Q: What does G0W0 from r2SCAN (with r2SCAN's spin-orbit coupling added) give for lead lutetium tantalate (Pb$_2$LuTaO$_6$) (P2$_1$/c)?
A: The calculated min. direct gap (G0W0, incl. SOC) is 3.92 eV and the calculated difference between the direct and fundamental band gaps (G0W0+SOC) is 0.00 eV.

Q: What does rev-vdW-DF2 give for intermetallic SrIrIn$_2$ (Cmcm)?
A: The formation energy from the elements is -0.43 eV/atom.

Task: estimate the r2SCAN+rVV10 result for Te24O49 (P1).
Answer: mean atomic volume 14.5 Å^3/atom

Task: estimate the r²SCAN result for a LiCu$_5$As$_2$S$_8$(100) slab (Pm).
Answer: surface energy 0.29 J m-2

Task: estimate the r2SCAN+U result for K2VO(P2O7) (P212121).
Answer: density 2.71 g/cm^3 and formation energy ΔE$_{cp}$ relative to the most competing phases 8 meV atom⁻¹

Task: estimate the r²SCAN result for ZnAlCrS4 (P4122).
Answer: compression modulus 95 GPa

When La4Ti3O12 (R-3) is measured, the optical gap is 3.9 eV (at an unstated temperature, from a diffuse-reflectance Tauc plot, on a powder).
Q: What does r²SCAN give for lanthanum titanium oxide (La$_4$Ti$_3$O$_{12}$) (P$\bar{1}$)?
A: The calculated E$_g$ is 3.23 eV.

Q: What does r2SCAN+rVV10 give for CuGe$_{12}$Si$_{16}$P$_3$ (P1)?
A: The mean atomic volume is 20.5 Å^3/atom.

Task: estimate the r²SCAN result for intermetallic Zr$_6$CuAu$_2$ (P$\bar{6}$2m).
Answer: shear modulus 26 GPa and Young's modulus E 73 GPa

Task: estimate the r²SCAN result for yttrium scandium oxide (Y$_3$ScO$_6$) (Ibca).
Answer: formation energy from the elements -3.84 eV/atom

Task: estimate the r2SCAN+rVV10 result for a Cd$_2$Be$_3$Se$_4$S(110) slab (P1).
Answer: surface energy 0.54 J m-2

Q: What does r²SCAN give for Na$_3$Ba$_3$Ca$_3$ScB$_6$N$_{12}$ (R3m)?
A: The total magnetic moment per atom is 0.00 Bohr magnetons per atom.

Task: estimate the SCAN result for Mn2GaN (P63/mmc).
Answer: total magnetic moment per atom 0.00 Bohr magnetons per atom

Q: What does r²SCAN give for the (012) surface of Ni3Al2Si3 (Pmmn) (no spin)?
A: The surface energy is 1.57 J m-2.

Q: What does HSE06 give for lithium vanadium oxide (Li$_4$V$_2$O$_7$) (P2$_1$2$_1$2$_1$)?
A: The calculated E$_g$ is 5.16 eV.

Task: estimate the the study of adsorption in HSE06+D4 (starting from r2SCAN's structures) result for the (010) surface plane of nickel germanide (NiGe) (Cmcm).
Answer: adsorption energy of hydrogen from HSE06 with the D4 dispersion correction 0.26 eV, adsorption energy of sulfur from HSE06 with the D4 dispersion correction -0.92 eV and hydrogen adsorption energy minus sulfur adsorption energy using HSE06 with the D4 dispersion correction 1.18 eV

Q: What does r2SCAN+rVV10 give for Na$_2$MgB$_4$C$_4$ (P2/c)?
A: The mean atomic volume is 9.4 Å^3/atom.

Q: What does r2SCAN+rVV10 give for Sr$_4$ThO$_4$N (I4/mmm)?
A: The density is 6.48 g/cm^3, the formation energy ΔE$_{cp}$ relative to the most competing phases is 53 meV atom⁻¹, the cohesive energy of the solid is 5.77 eV/atom and the D(E$_F$) is 0.14 per eV per atom.

Q: What does r²SCAN give for an intermetallic HfRuIrIn(10$\bar{1}$2) slab (P6$_3$mc)?
A: The surface energy is 1.58 J m-2.

Task: estimate the r2SCAN+rVV10 result for Sr$_4$SiTeS (I2$_1$2$_1$2$_1$).
Answer: calculated E$_g$ 0.98 eV

Q: What does r²SCAN give for silver rhenium nitride (AgReN$_2$) (P$\bar{6}$m2)?
A: The calculated E$_g$ is 0.69 eV.

Task: estimate the r²SCAN result for Ca$_2$Ni$_8$CSb$_4$ (I$\bar{4}$2m) (no spin).
Answer: density 7.13 g/cm^3, cohesive energy of the solid 4.14 eV/atom and D(E$_F$) 0.422 per eV per atom

Task: estimate the r2SCAN+rVV10 result for sodium barium beryllium arsenide (NaBaBe$_3$As$_3$) (P4/nmm).
Answer: total magnetic moment per atom 0.00 Bohr magnetons per atom

Q: What does r²SCAN give for Li$_2$MgNi$_2$CuAs$_3$ (Amm2)?
A: The compression modulus is 95 GPa.